{"formula": "MgTeMoO6", "sg": "P21212, orthorhombic", "case": "ultrathin sheet, 2-layer slab", "xc": "HSE06", "calculated energy band gap [eV]": 4.20}
{"formula": "Ta3VFe4P4", "sg": "Pm", "xc": "rSCAN", "remark": "doubtful: it includes the strain energy of another functional's geometry", "mixing energy relative to VFeP and TaFeP in the Pnma structure [meV atom⁻¹]": 4.361}
{"formula": "Rh3Ga2Al2", "sg": "R-3m, rhombohedral", "xc": "r2SCAN", "ΔHf [eV/atom]": -0.83}
{"formula": "Ta5W4Ru", "case": "(110) surface slab, about 9 Å thick, with nickel in place of the outermost ruthenium", "xc": "HSE06", "WF [eV]": 4.85}
{"formula": "Y3Cu4Zn2", "sg": "C2/m, monoclinic", "xc": "vdW-DF3-opt2", "density of states within about 0.2 eV of the Fermi energy [states/eV per atom]": 0.719}
{"formula": "ordered In0.5Al0.5Se", "sg": "C2/c, monoclinic", "case": "(100) facet, t_film = 12.0 Å", "xc": "BLYP", "remark": "doubtful: it includes the strain energy of another functional's geometry", "specific surface energy [J/m2]": 0.08}
{"formula": "V5CoPt4", "sg": "P4/mmm, tetragonal", "case": "(110) facet, t_film = 5.6 Å", "xc": "PBEsol", "specific surface energy [J/m2]": 2.91}
{"formula": "alpha-PbO2-type SnO2", "sg": "Pbcn", "case": "As substituting for O, 1 in 16", "xc": "r2SCAN", "ΔE_sub [eV]": 7.12}
{"formula": "Ga4AlN4P", "sg": "Imm2", "case": "neutral N-on-P antisite, 50-atom cell, from the pure elements", "xc": "HSE06", "remark": "doubtful: it includes the strain energy of another functional's geometry", "formation energy [eV]": -1.68}
{"formula": "Cu2Al3", "sg": "P-3m1, trigonal", "case": "Ge substitutional on Cu (Ge_Cu), 1-in-12 replacement", "xc": "optB88-vdW", "density of states within about 0.4 eV of the Fermi energy [states/eV per atom]": 0.287}
{"formula": "AgIn2Te3I", "sg": "Cm, monoclinic", "xc": "r2SCAN", "ΔHf [eV/atom]": -0.47}
{"formula": "nickel(II) pyrovanadate", "sg": "C2/c, monoclinic", "experiment": "Ni2V2O7 (P21/c): volume = 11.33 Å³/atom (diffraction)", "xc": "r²SCAN+rVV10", "remark": "not the ground state", "cell volume per atom [Å3/atom]": 12.9}
{"formula": "ZrOTe", "sg": "P4/nmm, tetragonal", "xc": "rVV10", "conduction-band effective mass [m_e]": 1.07}
{"formula": "CrRh3", "sg": "Pm-3m, cubic", "xc": "WC", "total magnetic moment per atom [μB per atom]": 0.30}
{"formula": "IrCo5", "sg": "Cm, monoclinic", "case": "(010) facet, t_film = 7.6 Å", "xc": "HSE06", "remark": "doubtful: it includes the strain energy of another functional's geometry", "specific surface energy [J/m2]": 1.80}
{"formula": "ScSb5Se3Te6", "sg": "P1, triclinic", "case": "neutral Te vacancy (V_Te) (site 1 of 6), 30-atom simulation cell, with respect to the elemental phases", "xc": "mBEEF", "remark": "doubtful: it includes the strain energy of another functional's geometry", "formation energy [eV]": 1.46}